| Formula | Symmetry | System | Method | Remark | Ionization potential (IP) [eV] | experiment |
|---|---|---|---|---|---|---|
| (010) SnZnAsP surface | Cc | 4.1 Å film | HSE06@PBE | - | 5.6 | - |
| (010) GeSnO<sub>4</sub> surface | Cmmm | 13.1 Å film | HSE06@PBE | - | 8.8 | - |
| (0001) ilmenite-type magnesium metastannate surface | - | 18.8 Å film | HSE06@PBE | - | 7.4 | - |
| (10-10) wurtzite indium(III) phosphide surface | P6<sub>3</sub>mc | 7.1 Å film | RPBE+D3 | - | 5.0 | InP (F-43m): ionisation energy = 5.7 eV (sum of gap and electron affinity) |
| (110) CdMgTe<sub>2</sub> surface | I-42d | 9.1 Å film | optB88-vdW | - | 5.7 | - |
| TiGeO4 | Pmn21 | (100) surface, 5.8 Å film | GGA-PBEsol | - | 8.0 | - |
| (010) Ge<sub>2</sub>BiSbTe<sub>5</sub> surface | Cm | 9.3 Å film | HSE06 | doubtful: the k-mesh, or the interpolation on it, may be too coarse | 5.0 | - |
| SrMg2N2 | P-3m1 | (11-20) surface, 3.6 Å film | GGA-PBE | - | 3.1 | - |
| LuAuSn | F-43m | (110) surface, 4.7 Å film | r²SCAN | - | 3.9 | - |
| alpha-tin monoselenide | - | ultrathin sheet, 1 layer | r²SCAN | - | 4.4 | SnSe (orthorhombic (GeS-type, Pnma)): ionisation energy = 4.92 eV ((100) face, XPS secondary cut-off) |
| 4H-tin(IV) sulfide | P6<sub>3</sub>mc | ultrathin sheet, 2 layers | LDA | - | 6.9 | SnS2 (P-3m1): ionisation energy = 6.44 eV (single crystal, 300 K, slight surface contamination, possible band bending, XPS) |
| (11-20) Cd<sub>2</sub>CaAs<sub>2</sub> surface | P-3m1 | 4.5 Å film | HSE06@PBE | - | 5.1 | - |
| (0001) ilmenite nickel(II) titanate surface | - | 4.6 Å film | PBEsol+U | - | 2.7 | - |
| PtSnSe<sub>4</sub> | C2/m | ultrathin sheet, 3 layers | r2SCAN+D3(BJ)-ATM | - | 5.7 | - |
| InAl3As4 | Cm | (010) surface, 10.2 Å film | PBEsol+D3(BJ) | - | 5.3 | - |
| BiSbI<sub>6</sub> | - | ultrathin sheet | PBE0@PBE | - | 7.1 | - |
| skippenite (Bi<sub>2</sub>Se<sub>2</sub>Te) | R-3m | ultrathin sheet, 2 layers | rev-vdW-DF2 | - | 5.9 | - |
| (010) sodium metaaluminate surface | Pna2<sub>1</sub> | 3.5 Å film | GGA-PBEsol | - | 5.4 | - |
| (010) Ca<sub>2</sub>Ge<sub>2</sub>Se<sub>3</sub>Te<sub>3</sub> surface | Cm | 7.2 Å film | PW91 | - | 4.8 | - |
| HfSn3Se8 | P2/m | sheet, 2 layers | PBE+D3(BJ) | - | 5.8 | - |
| chromium(III) oxychloride | - | ultrathin sheet | HSE06 | - | 7.4 | - |
| Sn3PtS2Se6 | - | sheet | TPSS | doubtful | 6.0 | - |
| β-Ge3N4 | P63/m | (0001) surface, 7.8 Å film | GGA-PBE | - | 5.9 | - |
| (100) orthorhombic zinc germanium nitride surface | - | 13.8 Å film | HSE06@PBE | - | 6.5 | - |
| Al3As2Sb | Imm2 | (010) surface, 6.2 Å film | HSEsol | - | 5.2 | - |
| hafnia | - | (100)-oriented film, about 12 Å thick | GGA-PBEsol | - | 7.7 | - |
| (11-20) AlGaN<sub>2</sub> surface | P3m1 | 6.2 Å film | HSE06@PBE | - | 6.7 | - |
| GaInS<sub>2</sub> | P3m1 | ultrathin sheet, 2 layers | PBE+D3(BJ) | - | 6.2 | - |
| (111) cuprite-type silver(I) oxide surface | - | 5.4 Å film | PBE+D3(BJ) | - | 5.3 | - |
| (110) zinc blende mercuric selenide surface | F-43m | 6.6 Å film | GGA-PBE | - | 5.3 | HgSe (F-43m): ionisation energy = 5.8 eV (photoelectric threshold) |
| (110) cubic cadmium sulphide surface | F-43m | 4.2 Å film | rSCAN | - | 6.3 | CdS (phase not stated): ionisation energy = 6.7 eV (single crystal, (110) face, 1x1 surface) |
| wurtzite GaP | P63mc | (10-10) surface, 10.0 Å film | rSCAN | - | 5.6 | GaP (F-43m): ionisation energy = 5.83 eV (photothreshold) |